HSE06 predicts that ordered Sc0.125In0.875N (C2/m) has a theoretical largest energy gap near the Fermi level of 1.399 eV and a theoretical HOMO-LUMO energy gap ΔE_HL of 1.399 eV.
r²SCAN predicts that Rb substituting for Ba in BaNi3Ga2 (P-1) (1 in 4) has a N(E) within ~0.4 eV of E_F of 0.663 states/eV per atom.
r²SCAN predicts that ordered Ta0.25Nb0.75Co2 (Imm2) (remark: doubtful) has an atomic volume of 13.0 A^3/atom.
HSE06 gives the (110) surface of Sc5IrIn4 (P4/mmm) (6.7 Å film) (remark: doubtful: a missing or small moment may come from starting with too little spin, or none) a net magnetization of 0.00 Bohr magnetons per atom.
r²SCAN+SOC gives the Au-Zn-Ga compound AuZn4Ga (P4/mmm) an atomic volume of 15.4 A^3/atom.
BEEF-vdW predicts that a neutral B interstitial in tin telluride Sn2Te3 (R-3m) (tin-rich, 35 atoms/cell) (remark: doubtful: it includes the strain energy of another functional's geometry) has an energy of formation of 1.44 eV.
PBEsol predicts that iron difluoride (FeF2) (Pbcn) (remark: not the ground state) has an atomic volume of 11.5 A^3/atom. In experiments on FeF2 (P42/mnm), the volume is 12.16 Å³/atom (diffraction).
GW (G0W0@r²SCAN) predicts that a substitutional Ge impurity at the C site (next to 4 Si) in TiSi4C5 (Imm2) (1 in every 25 substituted) has a theoretical largest energy gap near the Fermi level of 1.374 eV and a theoretical HOMO-LUMO energy gap ΔE_HL of 1.374 eV.
mBEEF predicts that KAgF6 (R-3m) (remark: doubtful) has a direction-averaged hole mass m_h (harmonic mean) of 4.519 m_e.
HSE06 predicts that HfTa2WC4 (P2/m) has a theoretical bandgap energy of 0.00 eV.
r²SCAN predicts that TaC (P63/mmc) has a lattice constant a of 3.138 Å and a c-axis length of 5.511 Å.
r²SCAN+SOC gives argentous fluoride (AgF) (P63/mmc) a heat of formation of -1.15 eV/atom. In experiments on AgF (NaCl type, Fm-3m), the formation enthalpy is -48.5 kcal/mol (298 K).
r²SCAN predicts that a substitutional Cd impurity at the Sn site in dicalcium stannate (Ca2SnO4) (Pbam) (1 in every 4 substituted) has a lattice constant a of 5.778 Å, a b-axis length of 9.662 Å, a c-axis length of 3.298 Å, an average bond length at the dopant site (6 nearest neighbors) of 2.216 Å and a change in cell volume per atom of 0.997 %.
PBEsol gives the (10-11) facet of diuranium trinitride (U2N3) (P-3m1) (8.3 Å thick) a net magnetization of 0.59 Bohr magnetons per atom.
optB88-vdW gives the rhodium palladium telluride RhPd3Te6 (R3) a N(E) within ~0.4 eV of E_F of 0.551 states/eV per atom.
HSEsol gives the TiSi3C4(010) surface (Cm) (6.3 Å thick) a theoretical direct gap E_g,dir of 2.078 eV.